[PBE] VRuO₄ in No. 65, +2.4% uniaxial deformation along [001], cell otherwise fixed: mean NN distance = 1.937 angstrom, minimum distance from V to its nearest neighbors = 1.923 angstrom, first-shell V bond distance (max.) = 1.927 angstrom
[PBE+U] Li2NiInF7 in Imma: formation enthalpy = -2.8 eV atom⁻¹
[PBE0] wurtzite InAs in P63mc: theoretical energy band gap = 0.8 eV; vs expt.: InAs (wurtzite, P63mc): band gap = 0.44 eV (nanostructure, 300 K, polarized photocurrent spectroscopy)
[PBE] TbNi₅Sn in No. 194: a-axis length = 4.868 angstrom, cell parameter along the c axis = 19.54 angstrom
[vdW-DF2] Sb₂SiO₅ in No. 44, same cell size and shape as Sb₂CO₅: DOS near EF (about ±0.2 eV) = 0.056 states/eV per atom
[PBEsol] Ga in No. 64, -2.4% uniaxial deformation along [010], cell otherwise fixed: lowest zone-center optical phonon frequency (negative if imaginary) = 74.88 cm^-1
[PBE+D3(BJ)] CdCl2-type NiCl₂ in No. 166: lowest zone-center optical phonon frequency (negative if imaginary) = 168.2 cm^-1
[SCAN] LiSbO₃ in No. 148: atomic volume = 11 Å3/atom; vs expt.: LiSbO3 (Pnna): volume = 10.78 Å³/atom (diffraction)
[PBEsol] MoRuSi in No. 189: ρ_calc = 9.020 g/cm^3, mean NN distance = 2.438 angstrom, a-axis length = 6.136 angstrom, cell parameter along the c axis = 3.813 angstrom, mean distance d_avg of the 15 nearest atoms from the Mo site = 2.882 angstrom
[PET-MAD-S 1.6 (machine-learned potential)] Ag₂CuSn in No. 31: atomic volume = 17 Å3/atom
[PBEsol] TaNbO5 in Pm, +2% biaxial strain in the (001) plane: a-axis length = 3.917 angstrom, lattice parameter b = 3.931 angstrom, cell parameter along the c axis = 6.721 angstrom, ρ_calc = 5.932 g/cm^3, mean NN distance = 1.946 angstrom, minimum distance from O to its nearest neighbors = 1.869 angstrom
[PBEsol] ordered Cd₀.₇₅Hg₀.₂₅S in No. 215, same cell size and shape as Cd₃HgSe₄: polycrystalline shear modulus in the Voigt-Reuss-Hill approximation = 19.41 GPa, isotropic Young's modulus in the Voigt–Reuss–Hill (VRH) scheme = 48.41 GPa, C11 = 48.48 GPa, C12 = 23.60 GPa, C44 = 26.16 GPa
[PBE+D3(BJ)] 1T-HfS₂, +1% strain applied along the [112̄0] axis: a-axis length = 3.602 angstrom, cell parameter along the c axis = 5.746 angstrom, ρ_calc = 6.202 g/cm^3, mean NN distance = 2.534 angstrom, minimum distance from S to its nearest neighbors = 2.534 angstrom, first-shell S bond distance (max.) = 2.542 angstrom; vs expt.: unstrained HfS2 (P-3m1): a = 3.635, c = 5.856 Å, density = 6.03 g/cm³
[PET-OMat-S (machine-learned potential)] Ru₇Co in No. 229: formation enthalpy = 0.6 eV atom⁻¹
[rSCAN] TiCrN2 in P3m1: DOS near EF (about ±0.4 eV) = 0.296 states/eV per atom, spin polarization near the Fermi level = -22.43 %, largest on-site spin moment = 2.612 μB
[PBEsol] BaYMn₂O₅ in No. 123 (remark: not the ground state): atomic volume = 12 Å3/atom; vs expt.: BaYMn2O5 (P4/nmm): volume = 13.08 Å³/atom (diffraction)
[PBEsol] WTiSe₄, two-dimensional crystal: mean NN distance = 2.526 angstrom, thickness d from the bottommost to the topmost atom = 3.346 angstrom, a-axis length = 3.322 angstrom, lattice parameter b = 5.845 angstrom, mean distance d_avg of the 6 nearest atoms from the Ti site = 2.547 angstrom
[PBEsol] ilmenite-type ZnSnO3 in R-3, +1% biaxial strain in the (0001) plane (remark: without LO-TO splitting): highest-frequency Γ mode without LO–TO splitting = 594 cm^-1
[r²SCANh] Pb₂SnTiO₆ in No. 99: theoretical energy band gap = 2.3 eV
[PBEsol] CuCrO2 in C2/m: a-axis length = 4.922 angstrom, lattice parameter b = 2.956 angstrom, cell parameter along the c axis = 5.960 angstrom, ρ_calc = 5.851 g/cm^3, mean NN distance = 1.871 angstrom, angle β between the conventional lattice vectors a and c = 105.0 deg
[r²SCAN] rhombohedral Sb, -2.25% strain applied along the [11̄00] axis: lowest zone-center optical phonon frequency (negative if imaginary) = 105.6 cm^-1
[PET-OMat-S (machine-learned potential)] CuCo₇ in No. 123: lowest zone-center optical phonon frequency (negative if imaginary) = 147.4 cm^-1
[LDA] Cd₂Mn₂SeTe₃ in No. 8, +3% (001) biaxial strain: largest on-site spin moment = 4.739 μB
[LDA] ordered Sn₀.₆₂₅Ge₀.₃₇₅ in No. 8, +3% uniaxial deformation along [010], cell otherwise fixed: DOS near EF (about ±0.2 eV) = 0.096 states/eV per atom